[EAM (force field)] monoclinic Pd₂Cu₂Ag₃ [Cm, monoclinic]: G_VRH = 36.98 GPa, polycrystalline Young's modulus (Hill) = 101.8 GPa, highest zone-center phonon frequency of the computed cell = 192.0 1/cm, mixing enthalpy with respect to C2/m Pd₂Ag₅ and C2/m Pd₂Cu₅ = 22.56 meV per atom, Poisson's ratio νH in the Hill approximation = 0.376, longitudinal wave velocity of the polycrystalline aggregate = 4.218 km s⁻¹
[r2SCAN] monoclinic Sr₂Cr₃As₂O₂ [C2, monoclinic]: density of electronic states g(E) within roughly 0.4 eV on either side of the Fermi level = 0.332 states/eV per atom, spin polarization near EF = 23.05 %, maximum atom-resolved spin moment = 3.282 μ_B; vs expt.: Sr2Cr3As2O2 (I4/mmm): ordered moment = 2.68 μB (for Cr, neutron powder diffraction)
[HSE06+D3] monoclinic ordered MoSe₁.₅Te₀.₅ [P2/m, monoclinic], ultrathin sheet, 3 monolayers: calculated lowest direct band-gap energy E_dir = 1.658 eV; vs expt.: MoSe1.5Te0.5 (alloy, P63/mmc): optical gap = 1.42 eV (1 layer, photoluminescence peak)
[HSE06] monoclinic Ag₂CdAlTe₄ [C2, monoclinic]: density of electronic states g(E) within roughly 0.4 eV on either side of the Fermi level = 0.485 states/eV per atom
[r2SCAN] CoPt4 [I4/m]: density of electronic states g(E) within roughly 0.2 eV on either side of the Fermi level = 1.004 states/eV per atom, spin polarization near EF = -32.77 %, maximum atom-resolved spin moment = 2.198 μ_B
[HSE06] Pd5Se4 [P21/c], (001) surface, 10.8 Å film (remark: doubtful: it includes the strain energy of another functional's geometry): surface energy σ = 0.48 J m⁻²
[PBEsol] monoclinic ScWN₃(001) surface [P2₁/m, monoclinic], film thickness 7.5 Å: surface energy σ = 1.05 J m⁻²
[r2SCAN+D3(BJ)] NaMg2InSe4 [I-42m], (100) surface, 6.2 Å film: electron affinity χ = 3.72 eV